Within r2SCAN, θ-Ni2Si (space group P63/mmc) (at 6 GPa) is found to have a lattice constant a of 3.844 angstrom, a lattice constant c of 4.873 angstrom, a mass per unit volume of 7.747 g cm⁻³, an average nearest-neighbor distance ⟨dNN⟩ of 2.292 angstrom and an average distance from the Si site to its 11 nearest neighbors of 2.429 angstrom. Experiment gives Ni2Si (θ, hexagonal, P63/mmc) at ambient pressure a density of 7.88 g/cm³ (X-ray). Experiment gives Ni2Si (P63/mmc) at ambient pressure a = 3.836, c = 4.948 Å (diffraction). Within HSE06@PBE, Al1 In1 O3 (space group P6₃/mmc) (pressure: 3 GPa) is found to have a calculated minimum direct band gap of 4.459 eV. Within PET-OMAD-S (machine-learned potential), TaMo4CN4 (space group P-6m2) is found to have an elastic constant C44 of 147.9 GPa. BaSrTi2O6 (space group Fm-3m) was studied in WC, where its calculated Eg equals 1.70 eV. As measured, Ba0.5Sr0.5TiO3 (alloy, Pm-3m) has an optical gap of 3.96 eV (film). Within optB86b-vdW, Hf1 Pt1 S4 (space group P2/m) ((100) in-plane biaxial strain of +1%) is found to have a mean atomic volume of 20.6 A^3/atom. Ge1 O8 Sn3 (space group Cmmm) was studied in PBE, where its ΔE vs. Immm order equals -4.169 meV per atom. Within PBEsol, As1 B6 P3 Sb2 (space group Pm) (remark: doubtful) is found to have an electron band mass of 0.30 m_e. Al2 Ga1 N4 Sc1 (space group P-42m) (sheared by +1.5% between the [001] and [100] axes) was studied in PBE0, where its calculated Eg equals 5.05 eV. Within PBE+U, Ag5 Cr2 Ni5 O12 (space group C2) is found to have a total magnetic moment per atom of 0.29 μ_B/atom. Mo3 S3 Te5 W1 (space group Cm) (sheared by +1.2% between the [010] and [001] axes) was studied in r2SCAN+rVV10, where its electron band mass equals 0.62 m_e. Hf1 N4 Nb2 Ta1 (space group P2/m) was studied in r2SCAN, where its mean atomic volume equals 10.9 A^3/atom. Al1 Au1 I6 K2 (space group P4/mmm) was studied in SevenNet-0 (machine-learned potential) (remark: without LO-TO splitting), where its highest-frequency Γ mode without LO–TO splitting equals 280 1/cm. Within PBE+D3(BJ), S4 Sn1 W1 (space group P-6m2) (remark: without LO-TO splitting) is found to have a highest-frequency Γ mode without LO–TO splitting of 403 1/cm. Mo2 Se8 Ta1 W1 (space group P3m1) ((0001) in-plane biaxial strain of +2%) was studied in PBE+D3(BJ), where its mean atomic volume equals 20.8 A^3/atom. Within RPBE, C1 Cd3 Se1 (space group Pmmm) is found to have a mean atomic volume of 22.7 A^3/atom. wurtzite mercury telluride (fixed CdTe cell) was studied in PBEsol (remark: doubtful), where its modulus of rigidity (Hill average) equals 12.74 GPa, its modulus of elasticity (Hill average) equals 35.01 GPa, its elastic constant C11 equals 63.91 GPa, its elastic constant C12 equals 41.63 GPa, its elastic constant C13 equals 31.83 GPa and its elastic constant C33 equals 77.56 GPa. Experimentally, unstrained HgTe (F-43m) has a shear modulus of 14.7 GPa and a Young's modulus of 39.4 GPa (290 K, Hill average from single-crystal stiffnesses). Within PET-OMAD-S (machine-learned potential), CuAu-ordered GaAlAs₂ (space group P-4m2) ((001) in-plane biaxial strain of -1%) is found to have a mean atomic volume of 22.6 A^3/atom. Within PBE, Cr1 Li1 Mn3 O8 (space group P-1) is found to have a total magnetic moment per atom of 0.00 μ_B/atom. Dion–Jacobson layered perovskite CsLaNb₂O₇ was studied in HSE06@PBE, where its calculated Eg equals 3.50 eV. Zr3CN2 (space group C2/m) (C2/m order with 50% unlike pairs) was studied in r2SCAN, where its mean atomic volume equals 12.4 A^3/atom. Within HSE06, As1 Nb1 O4 (space group Cmcm) (fixed AsVO₄ cell) is found to have a calculated minimum direct band gap of 1.201 eV. Ir1 Nb1 O8 Ru2 (space group Cmm2) was studied in LDA, where its maximum first-shell bond length around ruthenium equals 2.034 angstrom. Within rVV10, Br1 K1 O3 (space group R3m) (sheared by +1.5% between the [0001] and [11-20] axes) is found to have an electron band mass of 0.65 m_e. Within optB88-vdW, As2 Cl2 Li2 Nb1 Ta1 (space group P-6m2) is found to have a near-Fermi-level density of states (DOS, window half-width ≈ 0.4 eV) of 0.639 states/eV per atom. Within PET-MAD-S 1.6 (machine-learned potential), Al1 Li1 P3 Ta1 (space group Ama2) is found to have a modulus of rigidity (Hill average) of 21.31 GPa and a modulus of elasticity (Hill average) of 57.10 GPa. Within r2SCAN, cubic cadmium selenide (space group F-43m) is found to have a modulus of rigidity (Hill average) of 15.10 GPa, a modulus of elasticity (Hill average) of 41.29 GPa, an elastic constant C11 of 63.17 GPa, an elastic constant C12 of 46.32 GPa and an elastic constant C44 of 22.30 GPa. Measurements on CdSe (F-43m) find a Young's modulus of 53 GPa (film, on GaSb (211)B substrate, nanoindentation). Measurements on CdSe (P63mc) find a shear modulus of 15.3 GPa. Ge1 S2 Sc2 Te2 (space group Imm2) was studied in PET-OMat-S (machine-learned potential) (remark: without LO-TO splitting), where its highest-frequency Γ mode without LO–TO splitting equals 288 1/cm. tin(II) iodide (space group R-3m) was studied in r2SCAN+rVV10, where its formation energy equals -0.80 eV atom⁻¹. When SnI2 (C2/m) is measured, the formation enthalpy is -143.5 kJ/mol (298 K). Mo1 N2 Zr1 (space group P-3m1) was studied in PET-MAD-S 1.6 (machine-learned potential) (remark: without LO-TO splitting), where its highest-frequency Γ mode without LO–TO splitting equals 514 1/cm. Within MEAM (force field), fcc palladium (-3% equibiaxial strain in (110), other strain components zero) is found to have an energy relative to the unstrained structure of 40.39 meV per atom and an average in-plane stress (tensile positive) of -16.08 GPa. As3 In6 P1 Sb2 (space group P3m1) ((0001) in-plane biaxial strain of -2.4%) was studied in r2SCAN, where its near-Fermi-level density of states (DOS, window half-width ≈ 0.4 eV) equals 0.385 states/eV per atom and its average in-plane stress (tensile positive) equals -2.756 GPa. Pt1 S2 Se2 V1 (space group P-3m1) was studied in vdW-DF-cx, where its near-Fermi-level density of states (DOS, window half-width ≈ 0.4 eV) equals 0.466 states/eV per atom, its spin polarization P close to the Fermi level equals 68.23 % and its largest local magnetic moment (spin contribution) equals 1.278 Bohr magnetons.